N substituting for S (site 1 of 6) in Hg2Zn5S6Se (Cm) (16.7% N) was studied in HSE06 (remark: doubtful: the k-mesh, or the interpolation on it, may be too coarse), where its calculated largest gap near E_F equals 1.207 eV, its total spin magnetic moment of the cell equals 0.111 μ_B and its largest local magnetic moment (spin contribution) equals 0.147 μ_B.

Within HSE06, Si incorporated on the Al sublattice (site 2 of 2) in ordered Ga0.4Al0.6P (C2, monoclinic) (site fraction 1/9) is found to have a calculated largest gap near E_F of 2.127 eV and a calculated E_LUMO − E_HOMO of 0.000 eV.

copper cadmium germanium selenide (Cu2CdGeSe4) (Pmn21, orthorhombic) was studied in HSE06 (remark: doubtful), where its calculated largest gap near E_F equals 0.945 eV. When it is measured, the band gap is 1.2 eV (orthorhombic).

Within r2SCAN, C substituting for N (site 3 of 8) in GaAl3B4N8 (Cm) (1 in 16) is found to have a calculated largest gap near E_F of 3.680 eV and a calculated E_LUMO − E_HOMO of 0.000 eV.

Ba2LaTaO6 (R-3, rhombohedral) was studied in HSE06, where its calculated largest gap near E_F equals 5.177 eV and its calculated E_LUMO − E_HOMO equals 5.177 eV.

HfSi2O6 (C2/c, monoclinic) was studied in HSE06, where its calculated largest gap near E_F equals 7.449 eV and its calculated E_LUMO − E_HOMO equals 7.449 eV.

Cl incorporated on the Br sublattice in matlockite-type BaFBr (site fraction 1/8) was studied in r2SCAN, where its calculated largest gap near E_F equals 5.456 eV and its calculated E_LUMO − E_HOMO equals 5.456 eV. Measurements on undoped BaFBr (P4/nmm) find a band gap of 8.3 eV (excitation spectrum threshold).

ordered In0.125Ga0.875Sb (Cm, monoclinic) was studied in r2SCANh, where its calculated largest gap near E_F equals 0.618 eV and its calculated E_LUMO − E_HOMO equals 0.618 eV.